Simulation summary

Formula	Symmetry	System	experimental value	Method	Remark	Result
Bi₆Ca₄O₁₃	Amm2	at 15 GPa	-	HSE06 hybrid DFT	-	maximum distance from O to its first-shell neighbors 2.416 Å; volume change -14.51 %
chlorine	Cmce	at 4 GPa	Cl (Cmce) at ambient pressure: volume = 27.53 Å³/atom (22 K, diffraction)	optB86b-vdW	-	volume 21.0 Å³ per atom
AuMg₂As	Fm3̄m	-	-	DFT (PBEsol)	-	lowest optical-branch frequency at the BZ center (negative for an imaginary mode) 47.07 cm-1
Y₃LaSe₈	Cm	-	-	DFT (PBEsol)	-	E_form -1.60 eV/atom
LaGe₂NbO₈	I4̄m2	-	-	PET-OMat-S (machine-learned potential)	-	B_0 159 GPa
Sc₄CN	P2/m	-	-	r2SCAN meta-GGA	-	volume 16.9 Å³ per atom
ordered Ge₀.₅Si₀.₅C	P6̄m2	at 3 GPa	-	HSE06+D3(BJ)	-	calculated direct gap E_g,dir 2.299 eV
Pb4S7O	P1	-	-	r2SCAN meta-GGA	-	electronic density of states near the Fermi level (within about 0.4 eV) 0.354 states/eV per atom
ordered Ga₀.₇₅Al₀.₂₅P₀.₂₅As₀.₇₅	Amm2	(001) biaxial strain, ε = -0.75%	-	LAK	-	E_strained − E_unstrained 0.989 meV per atom; mean biaxial stress (tension positive) -1.076 GPa
YPd2Sn	Fm-3m	at 5 GPa	YPd2Sn (D0_3 (BiF3 type), Fm-3m) at ambient pressure: band gap = 0 eV (a metal, no gap)	HSE06 hybrid DFT	-	calculated band gap 0.00 eV
Mo₂CuYO₈	P1̄	-	-	DFT (PBEsol)	-	directional harmonic mean hole mass ⟨1/m_h*⟩⁻¹ 2.118 m₀; Hill-averaged shear modulus G_H 43.68 GPa; E_VRH 112.0 GPa; Poisson's ratio (Voigt–Reuss–Hill average) 0.282; polycrystalline longitudinal sound velocity 5.254 km/s
GaPtCr₄S₈	F4̄3m	-	-	PET-OMat-S (machine-learned potential)	without LO-TO splitting	ω_max(Γ) 386 cm-1
Ag₂MgSr₃	P4/mmm	-	-	MS0	-	electronic density of states near the Fermi level (within about 0.2 eV) 0.886 states/eV per atom
corundum-type indium sulfide	-	-	volume = 21.83 Å³/atom (diffraction)	MACE-MPA-0 (machine-learned potential)	-	volume 22.6 Å³ per atom
barium digermanate	C2/c	-	-	HSE06 hybrid DFT	without LO-TO splitting	ω_max(Γ) 839 cm-1
RbNa2SbSeS3	Cm	on the lattice of CsNa2SbSeS3	-	evGW@r2SCAN	-	calculated direct gap E_g,dir 4.862 eV
magnesium oxide	R3̄m	-	-	DFT-LDA	doubtful: it includes the strain energy of another functional's geometry	energy relative to the rock-salt phase 62.17 meV per atom
InGa3Te2Se2	R3m	-	-	r2SCAN+D4	doubtful	ε_∞ (isotropic average) 8.124; long-wavelength index of refraction (isotropic average) 2.850
NbLaBa₂O₆	C2/m	-	volume = 15.61 Å³/atom (300 K, diffraction)	DFT-LDA	-	volume 15.5 Å³ per atom
Bi4O7	P-1	+1.5% biaxial strain in the (100) plane	unstrained Bi4O7 (P-1): volume = 15.47 Å³/atom (diffraction)	SevenNet-l3i5 (machine-learned potential)	-	volume 16.3 Å³ per atom
wurtzite cadmium oxide	-	-	CdO (Fm-3m): volume = 12.94 Å³/atom (diffraction)	r2SCAN meta-GGA	-	volume 16.2 Å³ per atom
InNb₅	P4/mmm	(001) biaxial strain, ε = +2.4%	-	PET-OMat-S (machine-learned potential)	-	E_strained − E_unstrained 13.66 meV per atom; mean biaxial stress (tension positive) 4.646 GPa
MnIrZrMg	F4̄3m	-	-	HSE06 hybrid DFT	-	net magnetization 1.00 Bohr magnetons per atom
ordered In₀.₅Al₀.₅P₀.₅As₀.₅	Pmm2	(010) biaxial strain, ε = -2.4%	-	BEEF-vdW	-	E_strained − E_unstrained 11.82 meV per atom; mean biaxial stress (tension positive) -3.192 GPa
AlAsO4	P3121	+0.75% biaxial strain in the (0001) plane	unstrained AlAsO4 (P3121): volume = 13.63 Å³/atom (293 K, diffraction)	HSE06 hybrid DFT	-	volume 14.4 Å³ per atom
C15 Cr₂Nb	-	+1.6% axial strain in the [001] direction	unstrained Cr2Nb (Fd-3m): volume = 14.13 Å³/atom (diffraction)	HISS+SOC	-	volume 13.4 Å³ per atom
GaZn₂Ru₄Ge	P4/mmm	-	-	LDA (VWN)	-	calculated band gap 0.00 eV
Al₃In₃P₂Sb₄	P3m1	at 6 GPa	-	GAM	without LO-TO splitting	ω_max(Γ) 450 cm-1
Hf₃Se₂Te₄	P3̄m1	-	-	HSE06+D3(BJ)	-	calculated band gap 0.00 eV
ordered Ga₀.₇₅Al₀.₂₅P₀.₂₅Sb₀.₇₅	Cm	(010) biaxial strain, ε = -1%	-	r2SCAN meta-GGA	-	volume 26.2 Å³ per atom
In₄AuPd₂	C2/m	[010]–[001] shear strain: +4.5%	-	DFT (PBEsol)	doubtful: the k-mesh, or the interpolation on it, may be too coarse; without LO-TO splitting	ω_max(Γ) 173 cm-1
KCl2	I4/mmm	-	-	HSE06 hybrid DFT	-	E_form -1.39 eV/atom